First-principles data

r²SCAN gives K4ThS4 (C2/m, No. 12) a Debye temperature ΘD from the average sound velocity of 203.1 K. r²SCAN predicts that SrAuAs (P-6m2, No. 187) has a Debye temperature ΘD from the average sound velocity of 230.2 K. In experiments on UIn3 (Pm-3m), the Debye temperature is 174 K (AuCu3 type, powder, 0 K, calorimetric, approximate, not corrected for antiferromagnetic contribution, low-temperature specific heat). GGA-PBEsol gives UIn3 (Pm-3m) (remark: not the ground state) a Debye temperature ΘD from the average sound velocity of 242.3 K. r²SCAN gives Fe6IrAl (R-3m) a Debye temperature ΘD from the average sound velocity of 406.8 K. r²SCAN predicts that Ag7Ni (C2/m) has a Debye temperature ΘD from the average sound velocity of 227.7 K. WC gives Y2NiZn (P4/mmm) a Debye temperature ΘD from the average sound velocity of 290.9 K. PET-MAD-S 1.6 (machine-learned potential) gives ordered Ga0.8Al0.2Sb (Cm, No. 8) a Debye temperature ΘD from the average sound velocity of 247.5 K. GGA-PBEsol predicts that NiCuAl2 (P4/mmm, No. 123) has a Debye temperature ΘD from the average sound velocity of 495.4 K. r²SCAN predicts that rubidium monoxide (Pnma, No. 62) has a Debye temperature ΘD from the average sound velocity of 180.8 K. r²SCAN predicts that ScHOSe (P21/m, No. 11) (lattice parameters set to LuHOSe values) has a Debye temperature ΘD from the average sound velocity of 355.4 K. GGA-PBEsol predicts that Nb6Mg3Ag (Amm2, No. 38) (lattice parameters set to Nb6AgHg3 values) has a Debye temperature ΘD from the average sound velocity of 331.3 K. SevenNet-l3i5 (machine-learned potential) gives Al2B4PAs5 (Cm) a Debye temperature ΘD from the average sound velocity of 434.0 K. GGA-PBEsol gives Na2WF6 (Immm) a Debye temperature ΘD from the average sound velocity of 363.9 K. r²SCAN gives Ta3Ru3AgAl (Pmm2, No. 25) a Debye temperature ΘD from the average sound velocity of 329.2 K. GGA-PBEsol predicts that Sr2CdGeN (P21/m, No. 11) has a Debye temperature ΘD from the average sound velocity of 256.4 K. SG4 gives indium antimonate (Cmmm, No. 65) a Debye temperature ΘD from the average sound velocity of 481.8 K. r²SCAN predicts that Cd2HfZrN4 (P2/m) (on the lattice of Mg2HfZrN4) has a Debye temperature ΘD from the average sound velocity of 519.4 K. SOGGA gives VAu3 (Pm-3m) (on the lattice of VPt3) (remark: doubtful) a Debye temperature ΘD from the average sound velocity of 204.8 K. r²SCAN gives AgRuNi2C (P4/mmm) (on the lattice of MgRuNi2C) a Debye temperature ΘD from the average sound velocity of 453.9 K and a spin polarisation near the Fermi level of -17.11 %. As measured, Ni (Fm-3m) has a Debye temperature of 450 K (fcc). DFT-LDA gives nickel a Debye temperature ΘD from the average sound velocity of 532.8 K. EAM (force field) gives TaW7 (C2/m) a Debye temperature ΘD from the average sound velocity of 363.7 K. HSE gives PbSrSTe (R3m) a Debye temperature ΘD from the average sound velocity of 210.5 K. r²SCAN predicts that KIn2GaI4 (P2/m, No. 10) has a Debye temperature ΘD from the average sound velocity of 117.8 K. In the lab, CaAgAs (P-62m) shows a Debye temperature of 278 K (single crystal, calorimetric, low-temperature Cp/T fit with T^3 and T^5 terms). DFT-LDA predicts that CaAgAs (P-6m2, No. 187) has a Debye temperature ΘD from the average sound velocity of 271.6 K.